Calculated properties

We ran r2SCAN meta-GGA on RhNbO4 (C2/m) (non-spin-polarized) and found that its computed E_g^dir is 0.10 eV.

When sulvanite-type Cu3TaSe4 (P-43m) is calculated with HSE06 hybrid DFT, the computed E_g^dir is 3.01 eV.

When Zr2TiGeO8 (I-42m) is calculated with HSE06 hybrid DFT, the computed E_g^dir is 3.97 eV.

When Cu2PdI4 (P-1) (no spin) is calculated with HSE06+D3, the computed E_g^dir is 1.25 eV and the density is 6.34 g/cm³.

When ordered W0.5Mo0.5O3 (P2_1/c) is calculated with r2SCAN meta-GGA, the computed E_g^dir is 1.96 eV.

We ran r²SCAN+U on BaSrCoWO6 (F-43m) and found that its computed E_g^dir is 2.80 eV.

When Lu2Ti2O5Se2 (Cmmm) is calculated with HSE06 hybrid DFT, the computed E_g^dir is 1.45 eV.

When Cs2PbCu4S4 (C2/m) is calculated with r2SCAN meta-GGA, the computed E_g^dir is 1.07 eV.

We ran HSE06 hybrid DFT on ullmannite-type IrSbSe and found that its computed E_g^dir is 2.07 eV.

When Bi2GeTe4 (R-3m) is calculated with HSE06 hybrid DFT, the computed E_g^dir is 1.09 eV. Experiment gives Bi2GeTe4 (R-3m) a band gap of 0.2 eV (0 K).

When NaCoO2 (I-42d) is calculated with r²SCAN+U, the computed E_g^dir is 1.55 eV.

When cubic CsSnBr3 is calculated with r2SCAN meta-GGA, the computed E_g^dir is 0.64 eV.

When TlY2Cl7 (P1) is calculated with HSE06 hybrid DFT, the computed E_g^dir is 5.47 eV and the density is 3.43 g/cm³. When TlY2Cl7 (phase not stated) is measured, the density is 3.77 g/cm³ (single crystal, 5% Ce-doped).

We ran r²SCANh on Ra2SnO4 (I4/mmm) and found that its computed E_g^dir is 4.24 eV, its density is 8.71 g/cm³ and its decomposition energy ΔE_d (compound minus competing phases) is -39 meV/atom.

When MoSCl (F-43m) is calculated with HSE06 hybrid DFT, the computed E_g^dir is 1.87 eV.

We ran HSE06 hybrid DFT on BaCd2As2 (I4/mmm) and found that its computed E_g^dir is 0.71 eV. Measurements on BaCd2As2 (P-3m1) find a band gap of 0.73 eV (powder, photoluminescence).

We ran HSE06 hybrid DFT on TeI2 (Pbca) and found that its computed E_g^dir is 1.87 eV.

We ran HSE06 hybrid DFT on Pb2HfTiO6 (Cm) and found that its computed E_g^dir is 3.90 eV, its density is 8.97 g/cm³ and its decomposition energy ΔE_d (compound minus competing phases) is 31 meV/atom.

When BaHfF6 (Cmme) is calculated with HSE06 hybrid DFT, the computed E_g^dir is 9.57 eV.

We ran r2SCAN meta-GGA on KCaO3(O2)2 (C2) and found that its computed E_g^dir is 1.20 eV.

We ran r2SCAN meta-GGA on VBr2Cl (Fddd) and found that its computed E_g^dir is 0.81 eV.

We ran HSE06 hybrid DFT on NiPt3O6 (Cmmm) and found that its computed E_g^dir is 1.12 eV.

We ran PBE0 on palmierite-type Sr3V2O8 and found that its computed E_g^dir is 6.36 eV and its density is 4.47 g/cm³. Experimentally, it has an optical gap of 3.85 eV (rhombohedral, fundamental absorption boundary, optical absorption).

When Cs2TiBr6 (Fm-3m) is calculated with HSE06 hybrid DFT, the computed E_g^dir is 2.78 eV.

When LiLuOF2 (P2_1/c) is calculated with HSE06 hybrid DFT, the computed E_g^dir is 6.65 eV.

When NiCoO2 (R-3m) is calculated with HSE06 hybrid DFT, the computed E_g^dir is 4.35 eV and the density is 6.65 g/cm³.

When Ba2TaIrSe6 (P-3m1) is calculated with GGA-PBEsol, the computed E_g^dir is 0.40 eV.

When Ar2K3F3 (I4/mmm) is calculated with HSE06 hybrid DFT, the computed E_g^dir is 7.03 eV.

When Cs2AgAuO2 (Imm2) is calculated with HSE06 hybrid DFT, the computed E_g^dir is 2.62 eV.

When Cs2AgLaCl6 (Fm-3m) is calculated with HSE06 hybrid DFT, the computed E_g^dir is 5.56 eV.

When Bi2CuO4 (P21/c) is calculated with r2SCAN meta-GGA, the computed E_g^dir is 1.42 eV.

We ran HSE06 hybrid DFT on BaP7 (P-1) and found that its computed E_g^dir is 2.42 eV.